Calculated properties

At the PET-OMat-S+D3(BJ) (machine-learned potential) level, monoclinic ordered Zn₀.₄Hg₀.₆S₀.₄Te₀.₆ (space group Cm) shows a volume of 28.4 Å³/atom.

According to LDA, hexagonal In₂BiSb₃ (space group P6̄m2) has a volume of 27.4 Å³/atom.

At the GGA-PBEsol level, orthorhombic TiTaMo₄ (space group Cmmm) shows a volume of 15.6 Å³/atom.

According to r2SCAN+D3(BJ), tetragonal ScGeTaO₆ (space group P4₂nm) has a volume of 10.9 Å³/atom.

According to SevenNet-0 (machine-learned potential), orthorhombic La₂Ni₂GeP (space group Amm2) has a volume of 20.4 Å³/atom.

According to GGA-PBEsol, tetragonal CoNi₄Si₁₀ (space group I4/m) has a volume of 12.8 Å³/atom.

According to PET-MAD-S 1.6 (machine-learned potential), orthorhombic NbCoP (space group Pnma) has a volume of 12.7 Å³/atom.

According to r²SCAN, monoclinic ordered GaP₀.₂₅Sb₀.₇₅ (space group Cm) has a volume of 26.6 Å³/atom.

According to r2SCAN+D3(BJ), tetragonal Y₄InSe₂S (space group I4/mmm) has a volume of 24.4 Å³/atom.

According to GGA-PBEsol, orthorhombic Y₂Au₃Si (space group Pmm2) has a volume of 20.3 Å³/atom.

According to HSE, monoclinic SrSiF (space group C2/m) has a volume of 20.2 Å³/atom.

According to SCAN+rVV10, MgZnGe2P4 (space group I-4) has a volume of 20.7 Å³/atom.

According to r²SCAN, tetragonal Ga₂SbBi (space group I4̄2d) has a volume of 30.4 Å³/atom.

At the GGA-PBEsol level, tetragonal ScRuNiSi₂ (space group I4̄m2) shows a volume of 14.4 Å³/atom.

According to PET-OMat-S (machine-learned potential), monoclinic ordered Hf₀.₅Zr₀.₅CoZn (space group Pm) has a volume of 15.3 Å³/atom.

At the GGA-PBEsol level, Rh7Ni2 (space group P-31m) shows a volume of 12.9 Å³/atom.

At the GGA-PBEsol level, monoclinic ordered GeS₀.₄Se₀.₂Te₀.₄ (space group Cm) shows a volume of 23.4 Å³/atom.

According to HSE, Sc2VAsO8 (space group I-4m2) has a volume of 11.7 Å³/atom.

According to PET-OMat-S+D3(BJ) (machine-learned potential), monoclinic CuAgZn₄Al₂Se₈ (space group Cm) has a volume of 22.8 Å³/atom.

According to r²SCAN, ZnMoO4 (space group P21/c) has a volume of 26.1 Å³/atom. As measured, ZnMoO4 (P-1) has a volume of 14.27 Å³/atom (diffraction).

According to r²SCAN, orthorhombic ordered Sr₀.₂₅Ca₀.₇₅Mg₀.₂₅Zn₀.₇₅ (space group Fmmm) has a volume of 27.1 Å³/atom.

According to GGA-PBEsol, tetragonal ScTi₄In₅ (space group P4/mmm) has a volume of 19.0 Å³/atom.

At the rVV10 level, monoclinic ordered In₀.₂₅Ga₀.₇₅Se₀.₇₅S₀.₂₅ (space group Pm) shows a volume of 26.1 Å³/atom.

At the r²SCAN level, monoclinic Hf₂Ni₂Zn₃ (space group C2/m) shows a volume of 14.9 Å³/atom.

At the r²SCAN level, orthorhombic La₃Pt₄Zn₄ (space group Immm) shows a volume of 20.4 Å³/atom.

At the HSE06+D3 level, orthorhombic In₂S₃ (indium(III) sulfide) (space group Cmc2₁) shows a volume of 24.2 Å³/atom. Measurements on In2S3 (R-3c) find a volume of 21.83 Å³/atom (diffraction).

At the r2SCAN+D3(BJ) level, rhombohedral HgSrO₂ (space group R3̄m) shows a volume of 19.9 Å³/atom. When HgSrO2 (P3221) is measured, the volume is 20.14 Å³/atom (diffraction).

At the GGA-PBEsol level, orthorhombic Cu₂GeS₂Te (space group Imm2) shows a volume of 20.4 Å³/atom.

According to GGA-PBEsol, tetragonal ThP₂S₆ (space group P4₂/m) has a volume of 26.2 Å³/atom.

At the GGA-PBEsol level, Ru2Ir2Co (space group Immm) shows a volume of 13.0 Å³/atom.

At the r²SCAN level, triclinic ordered BeSn₀.₅Si₀.₅Sb₀.₅As₁.₅ (space group P1) shows a volume of 22.0 Å³/atom.

At the PET-OMAD-S (machine-learned potential) level, hexagonal Ba₃SnN (space group P6₃/mmc) shows a volume of 33.4 Å³/atom.